crystal  symmetry  system  experiment  theory  remark  atomic volume [Å³/atom]
Cu6SnSb (copper tin antimonide)  Pmm2  -  -  PET-MAD-S 1.6 (machine-learned potential)  -  14.3
HgCsAs3O6  R3  -  -  PET-OMat-S (machine-learned potential)  -  21.7
IrNi3Si4  Pm  +2% biaxial strain in the (100) plane  -  GFN1-xTB (tight binding)  doubtful: it relaxed to a cell whose proportions differ from the given one's by over 8%  14.5
ordered Na0.5Li0.5Cl0.5Br0.5  R3m  pressure: 0.5 GPa  -  PBE  -  21.6
α′-gallium(III) sulfide  Cc  -  volume 21.34 Å³/atom (294 K, diffraction)  PBE  -  22.9
ordered Sc0.5Al0.5N  P3m1  -  -  PET-OMAD-S (machine-learned potential)  -  12.2
intermetallic PtNi3Al4  P4/mmm  -  -  r2SCAN  -  12.4
Ti2NbC2N  I4mm  -3% uniaxial strain along [100]  -  PBEsol  -  10.0
ordered Mg0.2Zn0.8O  C2/m  -  -  PBEsol  -  9.6
NbSnTe4  P3m1  +0.75% biaxial strain in the (0001) plane  -  rVV10  -  31.5
fluorite zirconia  -  -  volume 10.99 Å³/atom (diffraction)  PBEsol  -  10.9
CdSnO2 (cadmium tin oxide)  P4/mmm  -  -  CHGNet 0.3.0 (machine-learned potential)  -  15.3
ordered MgS0.6Se0.4  R3m  -  -  PBEsol  -  23.9
beta-silicon nitride  P63/m  (0001)-plane biaxial strain: -1%  unstrained Si3N4 (P63/m): volume 10.40 Å³/atom (295 K, diffraction)  PBEsol+D3(BJ)  -  10.3
CoNi3Si8 (cobalt nickel silicide)  Pmmm  -  -  PBE  -  13.2
ordered W0.5Mo0.5O3  P21  -  -  PET-OMat-S (machine-learned potential)  -  14.2
MgZnO2  Pmn21  -  -  PBEsol  -  11.9
SnGe  I212121  -0.8% biaxial strain in the (001) plane  -  GFN1-xTB (tight binding)  -  28.0
intermetallic Zn2PbSn  Pm  (001)-plane biaxial strain: +2%  -  optB86b-vdW  -  22.9
MoCoP2 (molybdenum cobalt phosphide)  P-3m1  -  -  MACE-MPA-0 (machine-learned potential)  -  12.9
pyrite-type zinc diselenide  -  -  -  WC  -  20.8
HfSSe  P3m1  -  -  LDA  -  22.2
Ti  Fm-3m  -  Ti (P63/mmc): volume 17.66 Å³/atom (diffraction)  PBEsol  -  16.7
Hf2WTiO8 (hafnium tungsten titanium oxide)  C2/m  (010)-plane biaxial strain: +0.8%  -  PBE  -  12.1